DFT results

Formula & Space group & System & expt. & Functional & Remark & Result \\
\hline
PtRuTiHfSb2 & No. 9 & uniaxially strained by +2.4% along [010] & - & DFT-r2SCAN & - & cell parameter a 8.770 Å; length of lattice vector b 9.034 Å; length of lattice vector c 7.559 Å; ρ$_{calc}$ 10.41 g cm⁻³; mean nearest-neighbour distance 2.653 Å; minimum first-shell distance around Ti 2.612 Å \\
Ca2AuO2Br & R-3m & - & - & DFT-r2SCAN & - & cell parameter a 3.810 Å; length of lattice vector c 28.59 Å; ρ$_{calc}$ 5.391 g cm⁻³; mean nearest-neighbour distance 2.283 Å \\
In3Al2As5 & R3m & at 4 GPa & - & DFT-HSE06 & - & cell parameter a 4.118 Å; length of lattice vector c 50.61 Å; ρ$_{calc}$ 5.180 g cm⁻³; mean nearest-neighbour distance 2.495 Å; minimum first-shell distance around As 2.410 Å; first-shell As bond distance (max.) 2.600 Å \\
Sc2ZnAl3 & R-3m & -0.75% biaxial strain in the (0001) plane & - & DFT-r2SCAN & - & cell parameter a 5.299 Å; length of lattice vector c 12.85 Å; ρ$_{calc}$ 3.767 g cm⁻³; mean nearest-neighbour distance 2.784 Å; minimum first-shell distance around Sc 3.089 Å; first-shell Sc bond distance (max.) 3.246 Å \\
Pb4Cd2S3Se3 & C2/m & +0.75% uniaxial strain along [010] & - & DFT-HSE06 & - & cell parameter a 7.272 Å; length of lattice vector b 12.60 Å; length of lattice vector c 7.276 Å; ρ$_{calc}$ 7.398 g cm⁻³; mean nearest-neighbour distance 2.838 Å; minimum first-shell distance around Pb 2.907 Å \\
3R-niobium diselenide & - & under biaxial strain of +0.5% in the (0001) plane & unstrained NbSe2 (3R, R3m): a = 3.45 Å; unstrained NbSe2 (P63/mmc): density 6.3 g/cm³ & r2SCAN+D3(BJ) & - & cell parameter a 3.476 Å; length of lattice vector c 19.11 Å; ρ$_{calc}$ 6.250 g cm⁻³; mean nearest-neighbour distance 2.601 Å; minimum first-shell distance around Nb 2.599 Å; first-shell Nb bond distance (max.) 2.604 Å \\
ordered In$_{0.5}$Ga$_{0.5}$As & Cm & under biaxial strain of +1.5% in the (001) plane & - & DFT-r2SCAN & - & cell parameter a 15.65 Å; length of lattice vector b 4.209 Å; length of lattice vector c 7.176 Å; ρ$_{calc}$ 5.337 g cm⁻³; mean nearest-neighbour distance 2.519 Å; minimum first-shell distance around In 2.615 Å \\
Zr3N2 & R-3m & at 3 GPa & - & DFT-r2SCAN & - & cell parameter a 3.248 Å; length of lattice vector c 23.55 Å; ρ$_{calc}$ 6.987 g cm⁻³; mean nearest-neighbour distance 2.287 Å; minimum first-shell distance around Zr 2.282 Å; first-shell Zr bond distance (max.) 2.296 Å \\
chalcopyrite silver aluminum sulfide & - & - & a = 5.695, c = 10.26 Å (chalcopyrite), density 3.94 g/cm³ (chalcopyrite) & DFT-r2SCAN & - & cell parameter a 5.730 Å; length of lattice vector c 10.35 Å; ρ$_{calc}$ 3.891 g cm⁻³; mean nearest-neighbour distance 2.336 Å; minimum first-shell distance around Al 2.259 Å; first-shell Al bond distance (max.) 2.259 Å \\
Ruddlesden-Popper barium orthostannate & I4/mmm & - & a = 4.141, c = 13.283 Å (powder); Ba2SnO4 (I4/mmm): density 6.4 g/cm³ (nanostructure, experimental, nanocrystalline powder, hydrostatic in toluene) & DFT-r2SCAN & - & cell parameter a 4.162 Å; length of lattice vector c 13.31 Å; ρ$_{calc}$ 6.587 g cm⁻³; mean nearest-neighbour distance 2.236 Å; average nearest-neighbor distance around Sn (CN = 6) 2.078 Å \\
Sn$_{3}$PO$_{4}$F$_{3}$ & R3 & - & a = 11.854, c = 4.627 Å (single crystal, 295 K, single-crystal X-ray diffraction) & DFT-PBEsol & doubtful & cell parameter a 11.89 Å \\
cesium peroxide & Cmce & +0.75% strain applied along the [010] axis & unstrained CsO (Immm): density 4.74 g/cm³ (powder, X-ray density) & DFT-r2SCAN & - & cell parameter a 7.547 Å; length of lattice vector b 7.764 Å; length of lattice vector c 7.193 Å; ρ$_{calc}$ 4.693 g cm⁻³; mean nearest-neighbour distance 2.229 Å; minimum first-shell distance around O 1.494 Å \\